- ordered Hg0.5Cd0.5P2N4 [C2, no. 5]: r2SCAN net magnetization 0.00 μB per atom
- TcO(SO4)·H2O [C2]: r2SCAN net magnetization 0.30 μB per atom
- LiBeH3 [Pnma, no. 62]: PBE net magnetization 0.00 μB per atom
- Nb2O3 [C2/c]: r2SCAN+D4 net magnetization 0.00 μB per atom
- Sr2CoSnO6 [R-3, no. 148]: r2SCAN+rVV10 net magnetization 0.00 μB per atom
- Ti2NbRh [Fm-3m, no. 225]: r2SCAN net magnetization 0.28 μB per atom
- Mg2IrGa [F-43m, no. 216]: r2SCAN net magnetization 0.00 μB per atom
- MnAlF5 [Cmcm]: r2SCAN+U net magnetization 0.00 μB per atom
- CeCo2Ge2 [I4/mmm, no. 139]: r2SCAN net magnetization 0.20 μB per atom
- Sr2LaCu6 [P6/mmm, no. 191]: r2SCAN net magnetization 0.00 μB per atom
- C49 titanium disilicide: r2SCAN net magnetization 0.00 μB per atom
- PtRhTe2I2 [C2/m]: r2SCAN+rVV10 net magnetization 0.00 μB per atom
- orthorhombic disilver chromate: r2SCAN net magnetization 0.00 μB per atom
- Cs2YIO6 [Fm-3m]: r2SCAN+rVV10 net magnetization 0.00 μB per atom
- rhodium monosilicide [Pm-3m, no. 221]: r2SCAN net magnetization 0.00 μB per atom
- AgCuF4 [P-1]: r2SCAN net magnetization 0.00 μB per atom
- HgAu2Se2 [C2/c]: r2SCAN+rVV10 net magnetization 0.00 μB per atom
- TlRuO3 [R-3]: HSE06 net magnetization 0.00 μB per atom
- UMn2C [P4/nmm, no. 129]: r2SCAN+rVV10 net magnetization 0.55 μB per atom
- TaVF7 [Cmcm]: r2SCAN+U net magnetization 0.00 μB per atom
- ScFe2Co [R-3m, no. 166]: PBE net magnetization 1.25 μB per atom
- ordered Mg0.4Cd0.6S [R3m, no. 160]: r2SCAN+rVV10 net magnetization 0.00 μB per atom
- ThNbSCl7 [P-1, no. 2]: r2SCAN+rVV10 net magnetization 0.00 μB per atom
- TiVBr2Cl2 [P2/c, no. 13]: r2SCAN+U+rVV10 net magnetization 0.00 μB per atom
- Y2MnCo2Ni [C2/m, no. 12]: r2SCAN net magnetization 0.84 μB per atom
- SrBe2(PO4)2 [R3, no. 146]: r2SCAN net magnetization 0.00 μB per atom
- PdSi2S5 [Cm, no. 8]: optB86b-vdW net magnetization 0.00 μB per atom
- KCoAsO4 [P63, no. 173]: r2SCAN+U net magnetization 0.00 μB per atom; vs observed: KCoAsO4 (R-3): saturation moment per atom = 0.3143 μB (powder, in a saturating field, 2 K, SQUID magnetisation)
- monostrontium ruthenate [Pnma, no. 62]: PBE net magnetization 0.40 μB per atom; vs observed: saturation moment per atom = 0.28 μB (orthorhombic perovskite)
- trigonal caesium antimony bromide [P-3m1, no. 164]: r2SCAN net magnetization 0.00 μB per atom
- Pb2ZnF6 [I4/mmm, no. 139]: r2SCAN net magnetization 0.00 μB per atom
- ScNiAs [P63/mmc, no. 194]: r2SCAN net magnetization 0.00 μB per atom